DFT results

When Gd2O2(SeO4) (C2/c) is calculated with r2SCAN, the magnetic moment per atom is 0.00 μ_B/atom.

When cubic Sr₄SiP₄(210) surface (P4̄3n) is calculated with r²SCAN+rVV10 (remark: may be polar), the surface energy is 0.94 J/m^2.

When monoclinic Ti₃Al₅(100) surface (C2/m) is calculated with r2SCAN, the surface energy is 1.62 J/m^2.

We ran r²SCAN+rVV10 on trigonal RbCa₂AsBr₂ (P3̄m1) and found that its E_form is -1.84 eV atom⁻¹.

When rhombohedral ordered Mg₀.₆Zn₀.₄O (R3̄m) is calculated with HSE06, the calculated electronic band gap is 4.75 eV.

When HgGa2F6 (Fd-3m) is calculated with r²SCAN+rVV10, the calculated electronic band gap is 2.47 eV.

When monoclinic Ni₇PdGa₁₆S₃₂ (C2/m) is calculated with HSE06, the calculated electronic band gap is 1.69 eV.

When orthorhombic inverse perovskite Sr₃SiO is calculated with HSE06, the average volume per atom is 25.6 Å³ per atom. As measured, it has a volume of 25.54 Å³/atom (diffraction).